Simulation summary

crystal	space group	experiment	functional	remark	result
(118) Li₂Al₃AsS₄ surface	No. 119	-	r²SCAN	-	surface energy σ 0.76 J m-2
(011̄2) beta-BaB₂O₄ surface	-	-	r²SCAN	-	surface energy σ 0.48 J m-2
(321) Cs₃SbTe₄ surface	No. 217	-	r2SCAN+rVV10	may be polar	surface energy σ 0.30 J m-2
La2CuTiO6	P21/c	-	HSE06	-	calculated minimum direct band gap 3.33 eV; D_calc 6.56 g/cc; E_hull (compound itself excluded from the hull) 37 meV per atom
(112̄4) FrHgSb surface	No. 194	-	r2SCAN+rVV10	-	surface energy σ 0.34 J m-2
Cr(NH3)4O(OH)·2H2O	Cm	-	r2SCAN+rVV10	-	magnetic moment 0.00 μ_B/atom
Fe₈Ti₃O₁₆	No. 36	-	r2SCAN+U	-	magnetic moment 0.67 μ_B/atom
Ba₂Fe₂Zn₂GeAs₃	No. 6	-	r²SCAN	-	largest atom-resolved magnetic moment 2.93 μB; saturation magnetic polarisation J_s 0.00 T; magnitude of the spin polarisation of the Fermi-level density of states 0.00 %; E(lowest non-FM order) − E(FM) -169 meV per magnetic atom
Lu₂MoO₅	No. 2	-	r²SCAN	-	magnetic moment 0.02 μ_B/atom
BaZnO	I4/mmm	-	r²SCAN	-	D_calc 6.33 g/cc; E_hull (compound itself excluded from the hull) 69 meV per atom; crystal binding energy relative to isolated atoms 3.92 eV/atom; Fermi-level density of states 0.10 per eV per atom
SnSe₇	No. 139	-	r2SCAN+rVV10	-	calculated band gap 0.00 eV
BiNbO₄	No. 9	-	r²SCAN	-	magnetic moment 0.00 μ_B/atom
Zn₃Sb₂P₄	No. 4	-	r2SCAN+rVV10	-	volume per atom 23.0 Å^3/atom
CoMnF₆	No. 13	-	r2SCAN+U	-	largest atom-resolved magnetic moment 3.26 μB; saturation magnetic polarisation J_s 0.00 T; E(lowest non-FM order) − E(FM) -93 meV per magnetic atom
SrI₂	No. 136	SrI2 (Pbca): volume = 41.45 Å³/atom (diffraction)	r²SCAN	-	volume per atom 49.2 Å^3/atom
NiInGe	No. 64	-	r²SCAN	-	volume per atom 17.0 Å^3/atom
(202̄3) NaCrTe₂ surface	No. 194	-	r²SCAN	may be polar	surface energy σ 0.46 J m-2
CdGaTe₂I	No. 8	-	r2SCAN+rVV10	-	magnetic moment 0.00 μ_B/atom
Sc₅C₃As	No. 55	-	r²SCAN	-	D_calc 3.95 g/cc; E_hull (compound itself excluded from the hull) 23 meV per atom; crystal binding energy relative to isolated atoms 5.94 eV/atom; Fermi-level density of states 0.05 per eV per atom
Nb2CoC2	I4/mmm	-	r²SCAN	-	shear modulus 166 GPa; Young's modulus (Y) 405 GPa
LiRuGe	No. 63	-	r2SCAN+DMFT at 600 K with a fixed double counting	-	spectral weight on magnetic ions normalised to the total at the poorer edge of the DMFT energy gap, assigned 0 if there is no gap or a broad band sets it 0.00 %
Ba2GeSiP4	P1	-	r²SCAN	-	D_calc 3.95 g/cc; E_hull (compound itself excluded from the hull) 123 meV per atom; crystal binding energy relative to isolated atoms 3.99 eV/atom
Sc₂ZrTaN₅	No. 194	-	r²SCAN	-	E_f -1.69 eV/atom
SrZn₂MoN₄	No. 198	-	r²SCAN	-	D_calc 5.41 g/cc; E_hull (compound itself excluded from the hull) 64 meV per atom; crystal binding energy relative to isolated atoms 4.24 eV/atom